chalcopyrite CuBSe2 (I-42d, tetragonal)
functional: HSE06 with spin-orbit coupling where it matters, averaged at 300 K, over all directions
mean hole mass in HSE06: 0.53 mₑ

tetragonal Cs2K2TeO5 (P42/mnm, tetragonal), interstitial aluminum atom
functional: r²SCAN
voltage for one added Al atom: 0.81 V
volume that one added Al atom takes up: 43.1 Å³
change of the cell's net moment with one Al atom added: 1 μB

cubic LiDyPd6O8 (Pm-3, cubic)
functional: r²SCAN
formation energy: -1.26 eV per atom

orthorhombic Fe14ZnGe (Cmmm, orthorhombic)
functional: r²SCAN
largest atomic moment: 2.85 μB
magnetisation: 2.23 T
size of the spin polarisation at Fermi level: 33 %
lead of parallel spins over the best other order: 53 meV per magnetic atom

triclinic MnAl7Ti8N16 (P-1, triclinic)
functional: r²SCAN
density: 4.88 g/cm³
energy above competing phases: 207 meV/atom
cohesive energy: 5.97 eV/atom
states at Fermi level: 0.29 per eV per atom

rhombohedral aluminum selenate (Al2(SeO4)3) (R-3, rhombohedral)
functional: HSE
theoretical band gap: 5.80 eV

tetragonal ScPd5Se(001) (P4/mmm, tetragonal)
functional: RPBE
adsorption energy of O by RPBE: 2.279 eV
adsorption energy of OOH by RPBE: 4.40 eV
adsorption energy of O less that of OOH by RPBE: -2.12 eV

monoclinic CoAl3 (C2/m, monoclinic), interstitial boron atom
functional: r²SCAN
volume that one added B atom takes up: -2.6 Å³
change of the cell's net moment with one B atom added: 0.00 μB

hexagonal PuScB4 (P6/mmm, hexagonal)
functional: r²SCAN
volume: 10.8 Å³ per atom

La2Sn2O7 (P21/c), (11-1) surface
functional: r²SCAN
remark: perhaps lowered by a distortion
surface energy: 0.84 J/m²

trigonal V6C5
functional: r²SCAN
volume: 9.7 Å³ per atom
lab value: volume 9.79 Å³/atom (diffraction)

monoclinic Na3HfNbSi3O12 (Cc, monoclinic)
functional: r2SCAN+rVV10
magnetic moment: 0.00 μB per atom

trigonal Hf6N (P-31m, trigonal)
functional: GGA-PBEsol
volume: 19.1 Å³ per atom

cubic GeSb4Se8 (F-43m, cubic), temperature: 300, carriers: electrons, doping: 19
functional: r²SCAN
mobility of electrons at 300 K by AMSET along the second-best axis: 145 cm²/(V s)
share of polar phonons in the pure crystal's scattering of electrons at 300 K: 98 %
rate at which polar phonons scatter electrons in the pure crystal at 300 K: 46.9 per ps
mobility with 10¹⁹ electrons per cm³ at 300 K by AMSET: 324 cm²/(V s)
conductivity with 10¹⁹ electrons per cm³ at 300 K by AMSET: 520 S/cm
peak power factor with electrons at 300 K by AMSET along the best axis: 38.5 μW/(cm K²)

orthorhombic La2Cu3 (Cmcm, orthorhombic)
functional: r²SCAN
density: 6.93 g/cm³
energy above competing phases: 9 meV/atom
cohesive energy: 4.08 eV/atom
states at Fermi level: 0.72 per eV per atom

orthorhombic Bi2TiO5 (Cmc21, orthorhombic)
functional: r2SCAN0
theoretical band gap: 4.97 eV

orthorhombic NbNiOs (Cmcm, orthorhombic)
functional: r2SCAN+rVV10
volume: 14.2 Å³ per atom

rhombohedral Al2CS (R-3m, rhombohedral)
functional: r²SCAN
electronic permittivity by r2SCAN: 5.37

Hf4BN2 (Cmcm), (130) surface
functional: the study of adsorption in HSE06 (starting from r2SCAN's structures)
adsorption energy of H by HSE06: -1.55 eV

WC-type zirconium monotelluride(10-11)
functional: r²SCAN
surface energy: 1.10 J/m²

rhombohedral Bi4As2S3 (R-3m, rhombohedral)
functional: r2SCAN+rVV10
volume: 28.0 Å³ per atom

Cr3Rh7 (C2/m)
functional: r²SCAN
largest atomic moment: 2.72 μB
lead of parallel spins over the best other order: -134 meV per magnetic atom

hexagonal Ba4H6O (P63mc, hexagonal)
functional: r²SCAN
formation energy: -1.01 eV per atom

orthorhombic ScAsTe (Pnma, orthorhombic)
functional: HSE
theoretical band gap: 0.49 eV